Computed values

Formula	Symmetry	System	experimental value	Method	Remark	Result
Ge3O11Pb5	#143	-	shear modulus = 23.82 GPa (trigonal, single crystal, 298 K, Hill average of single-crystal constants, adiabatic, ultrasonic pulse), Poisson's ratio = 0.249 (trigonal, single crystal, 298 K, Hill average of single-crystal constants, adiabatic, ultrasonic pulse), C11 = 67.8 GPa (298 K, ultrasonic pulse superposition), C12 = 25.2 GPa (298 K, ultrasonic pulse superposition), C13 = 17.9 GPa (298 K, ultrasonic pulse superposition)	revPBE+D3	D3 may have made this false	polycrystalline shear modulus G 22.6 GPa; polycrystalline Young's modulus E 56.8 GPa; orientation-averaged Poisson's ratio 0.257; stiffness matrix element C11 67.3 GPa; stiffness matrix element C12 24.0 GPa; stiffness matrix element C13 19.6 GPa
α-Bi2Se3	-	-	bulk modulus = 53 GPa (rhombohedral tetradymite, 300 K, high-pressure powder XRD)	GGA-PBE	-	bulk modulus K 11 GPa
Na2Ti3O7	P21/m	on the r2SCAN structure	optical gap = 3.7 eV (pristine, undoped, UV-vis diffuse reflectance)	HSE06 with spin-orbit coupling	-	calculated band gap Eg 4.82 eV
wurtzite GaN	#186	r2SCAN-optimized structure	electronic permittivity = 5.35	GGA-PBEsol	on the structure from r²SCAN	high-frequency dielectric constant 5.90
Pd(IO3)2	Pbca	-	a = 5.839, b = 6.037, c = 15.071 Å (293 K, diffraction, on the paper's own axes)	SCAN	-	unit-cell edge length a 5.926 Å; lattice constant b 6.067 Å; c-axis lattice parameter 14.906 Å
lithium strontium aluminum nitride (LiSrAl3N4)	#2	-	-	HSEsol	-	calculated smallest direct gap 4.34 eV
As2O5	#19	-	a = 4.626, b = 8.45, c = 8.646 Å (diffraction, on the paper's own axes)	PBE0	-	unit-cell edge length a 4.634 Å; lattice constant b 8.573 Å; c-axis lattice parameter 8.630 Å
As2CuO4	#135	-	-	r²SCAN	-	heat of formation -1.13 eV atom⁻¹
rubidium copper titanium sulfide (Rb2Cu2TiS4)	#132	-	a = 5.605, c = 13.154 Å (153 K, X-ray diffraction)	BLYP	-	unit-cell edge length a 5.778 Å; c-axis lattice parameter 13.745 Å
layered perovskite O4RuSr2	-	-	-	r2SCAN0	-	bulk modulus K 153 GPa
BiPS4	#73	-	-	r2SCAN0	-	calculated band gap Eg 3.38 eV
monoclinic C2Th	-	-	formation enthalpy = -117 kJ/mol, or -0.404 eV/atom (α, monoclinic)	r2SCAN+D4	-	heat of formation -0.40 eV atom⁻¹
Na3As-type Na3Sb	-	-	band gap = 1.1 eV (hexagonal, n-type photocathode)	HSE06+D3	-	calculated band gap Eg 1.29 eV
pyrite-type MnSe2	#205	-	a = 6.43 Å (cubic)	LAK	-	unit-cell edge length a 6.542 Å
Pd2Si	P-62m	-	volume = 13.94 Å³/atom (diffraction)	HSE	-	cell volume per atom 14.0 Å3/atom
rock-salt BrLi	#225	-	refractive index = 1.784 (NaCl type, at 589 nm, 291 K)	r2SCAN+D3	of the electrons alone, at long wavelengths	index of refraction (n) 1.81; birefringence magnitude 0.000